First-principles data

- Ce2MnN2Cl2 (I4/mmm), +3% uniaxial strain along [001], other dimensions held: DFT (PBEsol) (remark: doubtful) highest spin moment of any atom 0.512 μB
- Cu$_{2}$MnBr$_{6}$, 2D sheet, +1.5% biaxial strain in its plane: DFT (PBE) highest spin moment of any atom 3.380 μB, elastic strain energy 0.894 meV per atom, average in-plane stress (tensile positive) 0.266 N/m
- CsNaMnH$_{6}$ (F$\bar{4}$3m): SCAN highest spin moment of any atom 3.030 μB
- ZrVSe$_{2}$Te$_{2}$, 2D sheet, +1.6% biaxial strain in its plane: HSE06 hybrid DFT highest spin moment of any atom 1.805 μB
- Mn$_{4}$Te$_{3}$Se (R$\bar{3}$m), +0.75% uniaxial strain along [0001]: DFT (PBE) highest spin moment of any atom 4.417 μB
- rhombohedral CrCl3 (R-3), -0.75% uniaxial strain along [11-20]: r2SCAN+rVV10 highest spin moment of any atom 2.697 μB, elastic strain energy 0.264 meV per atom, uniaxial stress (tension positive) -0.522 GPa [experimental value: CrCl3 (R-3): ordered moment = 2.86 μB (for Cr, at 5.5 K, by neutron diffraction, on a single crystal)]
- thulium antimonide (TmSb) (F$\bar{4}$3m): DFT-LDA highest spin moment of any atom 1.550 μB
- SrCa$_{2}$V$_{2}$O$_{7}$ (Cmcm): PBE+U highest spin moment of any atom 0.970 μB